Computed values

ordered Sc₀.₅Ga₀.₅N (No. 156), (112̄0) surface plane, 10.1 Å thick film; r²SCAN; ionization potential 4.50 eV
MgPbSSe (No. 160), (112̄0) surface plane, 4.0 Å thick film; HSE06@PBE; ionization potential 5.86 eV
ordered In₀.₅Ga₀.₅P₀.₅Sb₀.₅ (No. 160), (112̄0) surface plane, 8.5 Å thick film; DFT-LDA; ionization potential 5.08 eV
1T-SnSe2 (P-3m1), sheet, 4 layers; r2SCAN+rVV10; ionization potential 6.30 eV
3R-MoS2 (R3m), sheet, 3 layers; DFT-LDA (remark: doubtful); ionization potential 5.36 eV [observed: MoS2 (2H monolayer, P63/mmc): ionisation energy 6.02 eV (monolayer, UPS)]
SSeSn (No. 156), freestanding sheet, thickness of 3 layers; RPBE+D3 (remark: doubtful); ionization potential 5.63 eV
CdS₂SeZn₂ (No. 156), (112̄0) surface plane, 3.9 Å thick film; r²SCAN; ionization potential 6.26 eV
β-N₄Si₃ (No. 176), (0001) surface plane, 5.8 Å thick film; HSE; ionization potential 7.04 eV
rock-salt BaSe (Fm-3m), (001) surface, 6.6 Å film; GGA-PBEsol; ionization potential 4.21 eV [observed: BaSe (cubic, Fm-3m): ionisation energy 4.7 eV (298 K, photoelectric threshold)]
LaO₈TaTi₂ (No. 119), (100) surface plane, 3.5 Å thick film; PW91; ionization potential 6.95 eV
Se₆TiZr₂, freestanding sheet; DFT-LDA; ionization potential 5.64 eV
SSeW (No. 8), freestanding sheet, 1 layer thick; DFT-LDA; ionization potential 5.69 eV
rutile GeO₂ (No. 136), (110) surface plane, 6.3 Å thick film; HSE06@PBE; ionization potential 9.46 eV
ordered Cd₀.₅Zn₀.₅O, (112̄0) slab, thickness t ≈ 8 Å (ordered-cell indices), Sn substitution at the outermost Cd sites; HSE06@PBE; ionization potential 6.16 eV
M'-type O₄TaY, (010) surface plane, 10.8 Å thick film; HSE06@PBE; ionization potential 8.84 eV
scheelite-type IKO₄, (001) surface plane, 9.7 Å thick film; DFT-LDA; ionization potential 7.89 eV